Task: estimate the PET-OMat-S (machine-learned potential) result for body-centered cubic K.
Answer: volume 72.9 Å³ per atom
Measurements on it find a volume of 72.23 Å³/atom (78 K, diffraction).

Q: What does optB88-vdW give for Pb11Bi in Pmm2 (+0.8% uniaxial strain along [001])?
A: The volume is 33.7 Å³ per atom.

Q: What does GGA-PBE give for Ge₁₁Si in P3m1, trigonal?
A: The volume is 23.5 Å³ per atom.

Q: What does GGA-PBE give for TaZn2 in Fd-3m (+1% uniaxial strain along [111])?
A: The volume is 15.0 Å³ per atom.

Q: What does GGA-PBE give for Al₂PAs in R3m, rhombohedral ((0001) in-plane biaxial strain of -3%)?
A: The volume is 21.2 Å³ per atom.

Task: estimate the PET-OMAD-S (machine-learned potential) result for Pb₃SnS₂Se₂ in Pmmm, orthorhombic ([100] axis strained uniaxially by -3%).
Answer: volume 26.4 Å³ per atom

Q: What does AM05 give for Al3As2Sb in I-4m2?
A: The volume is 25.0 Å³ per atom.

Task: estimate the rev-vdW-DF2 result for B1 PbTe ((110) in-plane biaxial strain of -0.5%).
Answer: volume 35.7 Å³ per atom
When unstrained PbTe (Fm-3m) is measured, the volume is 33.90 Å³/atom (diffraction).

Q: What does GGA-PBEsol give for aluminum bismuth iron oxide (AlBiFe₂O₆) in R3, rhombohedral ([0001] axis strained uniaxially by -1.5%)?
A: The volume is 10.7 Å³ per atom.

Q: What does r²SCAN give for ZrSi₂C₃ in P3m1, trigonal?
A: The volume is 12.3 Å³ per atom.

Task: estimate the Stillinger-Weber (force field) result for Cd8S4Se3Te in Pm (+1% uniaxial strain along [001]).
Answer: volume 27.1 Å³ per atom

Task: estimate the vdW-DF-C09 result for tin molybdenum sulfide (SnMoS₄) in P6̄m2, hexagonal.
Answer: volume 19.5 Å³ per atom

Task: estimate the GGA-PBE result for indium gallium aluminum nitride (InGa₆AlN₈) in P4̄2m, tetragonal ((001) in-plane biaxial strain of -1.2%).
Answer: volume 12.0 Å³ per atom

Q: What does PBE+D3(BJ) give for VMoS₂Se₂ in P3m1, trigonal ((0001) in-plane biaxial strain of -0.75%)?
A: The volume is 17.9 Å³ per atom.

Q: What does PBE+D3(BJ) give for Sb₂S₃ in C2/m, monoclinic ((001) in-plane biaxial strain of +3%)?
A: The volume is 24.5 Å³ per atom.
In the lab, unstrained Sb2S3 (Pnma) shows a volume of 24.16 Å³/atom (diffraction).

Task: estimate the r²SCAN result for B20 NiSi in P2₁3, cubic.
Answer: volume 11.1 Å³ per atom
In the lab, NiSi (Pnma) shows a volume of 12.10 Å³/atom (diffraction).

Q: What does rev-vdW-DF2 give for Pt₅SSe₆Te₃ in P3m1, trigonal ((0001) in-plane biaxial strain of +1%)?
A: The volume is 21.6 Å³ per atom.

Task: estimate the GGA-PBEsol result for Hf₂ZrGeO₈ in R3m, rhombohedral.
Answer: volume 10.3 Å³ per atom

Task: estimate the PBE+U result for cubic quadruple perovskite SrMn₇O₁₂.
Answer: volume 10.7 Å³ per atom

Q: What does LDA give for rutile-type WO₂?
A: The volume is 10.7 Å³ per atom.
Experimentally, WO2 (P21/c) has a volume of 11.09 Å³/atom (diffraction).

Task: estimate the GGA-PBEsol result for tungsten tin oxide (WSnO₄) in Pnna, orthorhombic ((100) in-plane biaxial strain of +2%).
Answer: volume 14.0 Å³ per atom
Experiment gives unstrained WSnO4 (Pnna) a volume of 13.65 Å³/atom (diffraction).

Q: What does LDA give for chromium aluminum nitride (Cr₃AlN) in Pm3̄m, cubic?
A: The volume is 10.5 Å³ per atom.

Q: What does MACE-MPA-0 (machine-learned potential) give for Pt₅AgCu₃Al₃ intermetallic in P2/m, monoclinic ((100) in-plane biaxial strain of -1%)?
A: The volume is 14.1 Å³ per atom.

Q: What does GGA-PBE give for Ho₃Tb₅Ni₂Tl₂ intermetallic in F4̄3m, cubic?
A: The volume is 26.2 Å³ per atom.